DFT results

| Crystal | Symmetry | Case | measured | Method | Remark | Result |
|---|---|---|---|---|---|---|
| ordered Sn₀.₅Ge₀.₅Se₀.₅Te₀.₅ | - | ultrathin sheet, uniaxially strained by +1.6% along a shortest lattice vector, transverse dimensions unchanged | - | rev-vdW-DF2 | doubtful | E_vac − E_CBM 3.48 eV |
| PbMgSSe | P3m1 | under 2 GPa | - | HSE | - | calculated bandgap energy 1.71 eV |
| Mn2Te3 | R-3c | +1.6% biaxial strain in the (0001) plane | - | r²SCAN | - | average DOS within approximately ±0.2 eV of the Fermi level 0.582 states/eV per atom; maximum local spin moment 3.579 μB |
| LuV₄P₂ | P4₂/mnm | - | - | GGA-PBE | - | maximum local spin moment 0.000 μB |
| Sr₂CaTi₂O₇ | I4mm | +1.5% [001] uniaxial strain | - | rigid-ion Morse (force field) | - | average volume per atom 12.8 Å3/atom |
| GeBrI | - | ultrathin sheet, in-plane εxx = εyy = +1.5% | - | GGA-PBEsol | - | elastic strain energy 2.005 meV/atom; average in-plane stress σ2D (+ tensile, − compressive) 0.470 N/m |
| manganese metagermanate (MnGeO₃) | R3 | constrained to the MnSnO₃ lattice | unstrained MnGeO3 (orthopyroxene (enstatite type), Pbca): ordered moment = 4.04 μB (for Mn, 4.2 K, second Mn sublattice, neutron diffraction) | GGA-PBEsol | - | maximum local spin moment 4.321 μB |
| plumbous chloride (PbCl₂) | - | ultrathin sheet | - | HSE06@PBE | - | calculated bandgap energy 4.01 eV |
| rhombohedral BiAlO₃ | - | sheared by +1.8% between the [0001] and [11̄00] axes | - | PBE+SOC | - | calculated Eg^dir 2.661 eV |
| carborundum (SiC) | I4̄m2 | ε_biax = +1% in the (001) plane | - | PBE+D3(BJ)-ATM | doubtful | elastic strain energy 1.728 meV/atom |
| ordered W₀.₅Mo₀.₅Se₂ | P2₁/m | -2.4% [100] uniaxial strain | - | PBE+D3(BJ) | - | distance from Mo to its farthest first-shell neighbor 2.767 Å; avg. transverse strain εT 0.670 % |
| HfTiN2 | P4/mmm | - | - | GGA-PBE | - | average volume per atom 10.7 Å3/atom |
| wurtzite zinc monosulfide | P6₃mc | ε_biax = +1.2% in the (0001) plane | unstrained ZnS (P63mc): volume = 19.81 Å³/atom (diffraction) | PBE+D3 | - | average volume per atom 19.8 Å3/atom |
| Sn₅Ge | F222 | ε_biax = -3% in the (001) plane | - | GGA-PBEsol | - | average DOS within approximately ±0.2 eV of the Fermi level 0.450 states/eV per atom; elastic strain energy 15.88 meV/atom; average in-plane stress (σxx + σyy)/2 (tensile > 0) -3.365 GPa |
| orthorhombic MgSiN2 | Pna21 | - | - | GGA-PBE | - | hole conductivity effective mass (directional harmonic mean) 1.364 m_e |
| ordered Sn₀.₁₂₅Ge₀.₁₂₅Si₀.₇₅ | P4̄2m | - | - | GGA-PBE | without LO-TO splitting | highest-frequency Γ mode without LO–TO splitting 457 cm^-1 |
| YSc₂In₂N₅ | Cmmm | - | - | GGA-PBE | - | total energy with respect to the I4mm-ordered phase 4.218 meV/atom |
| ordered Ge₀.₅Sn₀.₂₅Si₀.₂₅O₂ | Immm | ε_biax = -2.4% in the (010) plane | - | GGA-PBEsol | - | conduction-band effective mass 0.29 m_e |
| B3N2Sb | C2/m | - | - | rev-vdW-DF2 | - | ΔEf -0.33 eV atom⁻¹ |
| ordered Y₃In₀.₅Al₀.₅N₄ | C2/m | - | - | B3LYP+D3(BJ) | - | calculated Eg^dir 2.300 eV |
| TiMoN2 | Pmma | - | - | GGA-PBEsol | - | average DOS within approximately ±0.4 eV of the Fermi level 0.356 states/eV per atom; total energy with respect to the Cc-ordered phase 2.401 meV/atom |
| TlMnF3 | Pm-3m | +2.25% uniaxial strain along [001] | - | GGA-PBE | - | average volume per atom 16.1 Å3/atom |
| Ni2MnGa | I4/mmm | +1.5% uniaxial strain along [100] | unstrained Ni2MnGa (cubic austenite, Fm-3m): density = 8.1 g/cm³ (single crystal, composition close to stoichiometric); unstrained Ni2MnGa (non-modulated tetragonal martensite, I4/mmm): a = 3.852, c = 6.58 Å | GGA-PBEsol | - | cell length c 6.589 Å; theoretical density 8.629 g/cm3; avg. NN distance rNN 2.488 Å; shortest Ni–neighbor distance in the first coordination shell 2.487 Å; distance from Ni to its farthest first-shell neighbor 2.659 Å; avg. transverse strain εT -0.525 % |
| AgInBi | Imm2 | +1% uniaxial strain along [010] | - | r²SCAN | - | calculated bandgap energy 0.00 eV |
| ReMoWSe₉ | P3m1 | - | - | r²SCAN | - | ΔEf 0.19 eV atom⁻¹ |
| CoPt₂Fe | Pmmm | - | - | LDA | - | net spin moment 1.38 μB/atom |
| wurtzite indium monoantimonide | - | +0.8% [11̄00] uniaxial strain | unstrained InSb (F-43m): volume = 34.12 Å³/atom (diffraction) | PBE+D3 | - | average volume per atom 36.0 Å3/atom |
| A-type lanthanum sesquioxide | - | ε_biax = -3% in the (0001) plane | unstrained La2O3 (Ia-3): volume = 18.62 Å³/atom (diffraction) | GGA-PBEsol | - | average volume per atom 15.6 Å3/atom |
| K2NiF4-type barium orthoplumbate | - | under 20 GPa | Ba2PbO4 (I4/mmm) at ambient pressure: volume = 17.53 Å³/atom (diffraction) | vdW-DF-C09 | - | average volume per atom 15.4 Å3/atom |
| MnTaN2 | P-6m2 | - | - | GGA-PBE | not the ground state | net spin moment 0.57 μB/atom |
| ordered W₀.₈Mo₀.₂N | P6̄m2 | ε_biax = +1.6% in the (0001) plane | - | PET-MAD-S 1.6 (machine-learned potential) | - | average volume per atom 10.3 Å3/atom |
| WTaS4 | P-3m1 | - | - | r²SCAN | - | calculated bandgap energy 0.00 eV |